Computed values

formula & symmetry & measured & method & result \\
\hline
C6H16O4SSn & P-1 & - & r2SCAN+rVV10 & mean Bader effective charge Q_B of Sn 2.10 e; mean Bader effective charge Q_B of H 0.04 e; mean Bader effective charge Q_B of C -0.09 e; mean Bader effective charge Q_B of O -1.38 e; mean Bader effective charge Q_B of S 3.32 e \\
K3Ag2Zr4F23 & P2_1/c & volume = 13.86 Å³/atom (diffraction) & DFT-r2SCAN & cell volume per atom 13.9 A^3/atom \\
BaNi & P6_3/mmc & - & r2SCAN+rVV10 & B_0 21 GPa \\
TaZn2Ga4 & I4/mmm & - & DFT-r2SCAN & stiffness matrix element C11 200 GPa; stiffness matrix element C12 43.7 GPa; stiffness matrix element C13 73.6 GPa; stiffness matrix element C33 178 GPa; stiffness matrix element C44 73.2 GPa; stiffness matrix element C66 53.9 GPa \\